With PBEsol, we obtain for Al2Be8CoIr (P-4m2) (under uniaxial strain of -0.5% in the [100] direction) a calculated band gap of 0.4 eV.
With HISS, we obtain for UCdO4 (Cmmm) (+1.6% uniaxial strain along [001]) a calculated band gap of 4.7 eV.
Calculations on AuInNi4 (C2/m) (7.5 GPa) with PBEsol yield a calculated band gap of 0.0 eV.
Calculations on Pb5SSe2Te2 (Imm2) (+1.5% strain along the [010] axis, no transverse cell relaxation) with HSE06 yield a calculated band gap of 0.9 eV.
Calculations on Ga3In3PSb5 (Pmm2) ((001) in-plane biaxial strain of -2.4%) with N12-SX yield a calculated band gap of 0.0 eV.
Calculations on CdPb3Se4 (Amm2) (4 GPa) with LDA yield a calculated band gap of 0.0 eV.
With RS-DDH, we obtain for NiO (R-3m) (+1.5% uniaxial strain along [1-100], other dimensions held) (remark: doubtful: the step to a band edge, which was taken from another method's bands, may not hold here) a calculated band gap of 2.8 eV. Measurements on unstrained NiO (R-3m) find a band gap of 4.0 eV (powder, O K-edge x-ray emission and absorption).
With HSE06, we obtain for In5PSb4 (Cmmm) (2 GPa) a calculated band gap of 0.0 eV.
Calculations on BiLa3Sb3Y (Amm2) with HSEsol yield a calculated band gap of 0.0 eV.
With HISS+SOC, we obtain for AsBiTe3 (R3m) a calculated band gap of 0.2 eV.
Calculations on Ta2Mn3Al (P4/mmm) (-2.4% biaxial strain in the (110) plane) with rMS-RPBEl yield a calculated band gap of 0.0 eV.
With HSE06, we obtain for Ba5ZnCd5 (Amm2) (+1% biaxial strain in the (001) plane) a calculated band gap of 0.0 eV.
Calculations on HfZr2STe5 (Cm) (+1% biaxial strain in the (001) plane, other dimensions held) with HSE06+D3(BJ) yield a calculated band gap of 0.0 eV.
With r2SCAN+D3(BJ), we obtain for ZrTiS6 (P-1) a calculated band gap of 1.0 eV.
With SCAN+rVV10, we obtain for Al3Np (Pm-3m) (under uniaxial strain of +3% in the [110] direction) (remark: not the ground state) a calculated band gap of 0.0 eV.
With HSE06, we obtain for Ir2PtPd (P4/mmm) a calculated band gap of 0.0 eV.
With WC, we obtain for AlB2LuO6 (R-3) a calculated band gap of 5.7 eV.
With PBEsol, we obtain for Ag3Co2Ru3 (Amm2) a calculated band gap of 0.0 eV.
With PBEsol, we obtain for nickel titanium (TiNi) (P4/nmm) a calculated band gap of 0.0 eV. In experiments on TiNi (phase not stated), the band gap is 0 eV (metallic, no gap).
With HSE12, we obtain for CsN4RbV2 (F-43m) ((001) in-plane biaxial strain of -3.6%) a calculated band gap of 1.5 eV.
Calculations on LaMn2SiGeC (P4mm) with WC yield a calculated band gap of 0.0 eV.
Calculations on Cu2ZnGa2S5 (Cm) with N12 yield a calculated band gap of 0.8 eV.
Calculations on Al4S2Se3Te (Pm) with r2SCAN+D3(BJ) yield a calculated band gap of 0.4 eV.
Calculations on Li4O5Te (I4/m) with HSE06 yield a calculated band gap of 4.5 eV.